{"compound": "orthorhombic Y₂PtAl", "space_group": "Amm2", "method": "hybrid DFT (HSE06)", "calculated Eg [eV]": 0.00}
{"compound": "chalcopyrite CdSnP2", "space_group": "I-42d", "method": "hybrid DFT (HSE06)", "calculated Eg [eV]": 1.17, "observed": "band gap = 1.17 eV"}
{"compound": "Mg2ZnBN3", "space_group": "P63/mmc", "method": "B3LYP", "calculated Eg [eV]": 2.56}
{"compound": "rhombohedral CsAcSeTe", "space_group": "R3m", "system": "-0.8% axial strain in the [0001] direction", "method": "DSH", "calculated Eg [eV]": 3.38}